First-principles data

Crystal & Space group & Theory & Result & measured \\
\hline
Ga$_{2}$ZrO$_{5}$ & C2/c & r2SCAN & calculated VBM–CBM gap 4.0 eV & - \\
Ru$_{3}$Bi$_{5}$ & P-1 & r²SCAN+rVV10 & enthalpy of formation 0.1 eV atom⁻¹ & - \\
CuZn$_{2}$FeO$_{4}$ & P-3m1 & r2SCAN & spin-spiral stabilization energy relative to the most stable collinear configuration 2.1 meV per magnetic atom; magnitude of the spin-spiral wave vector q 765 ° per nm; spin-spiral period 5 Å; departure from collinearity between the closest mutually rotated neighbouring moments in the spiral 60 deg & - \\
CuFeO(AsO$_{4}$) & Pnma & r²SCAN+U & energy of the lowest non-altermagnetic order relative to the lowest altermagnetic order -12.4 meV per magnetic atom & - \\
Cu$_{3}$Nb$_{2}$Tc$_{2}$O$_{12}$ & Pn-3 & r²SCAN+U & calculated E$_{g}$ (direct) 1.04 eV & - \\
CsFeBP$_{3}$O$_{11}$ & Pnma & r²SCAN+U & enthalpy of formation -2.5 eV atom⁻¹ & - \\
Cu29MgO24(AsO4)4 & P-1 & r2SCAN & density 5.87 g/cc; energy relative to competing phases 29 meV/atom; cohesive energy per atom 4.16 eV atom⁻¹ & - \\
Ba$_{3}$Cr$_{2}$MnRu$_{3}$H$_{18}$ & Cc & r2SCAN & largest atomic magnetic moment 3.70 μ_B; magnetization 0.00 T; energy advantage of parallel spin alignment over the best alternative arrangement -26 meV per magnetic atom & - \\
SrNi$_{6}$PtAl$_{6}$O$_{18}$ & R-3 & HSE06 & calculated VBM–CBM gap 3.6 eV & - \\
K$_{7}$Ti$_{8}$Te$_{16}$ & R-3m & r²SCAN+rVV10 & volume 30 Å3/atom & - \\
MnP & P6$_{3}$/mmc & r2SCAN & bulk modulus B 90 GPa & MnP (MnP-type orthorhombic, Pnma): bulk modulus = 116 GPa (high-pressure diffraction) \\
ZnMoN$_{2}$ & P3m1 & r2SCAN & total magnetic moment per atom 0.0 Bohr magnetons per atom & - \\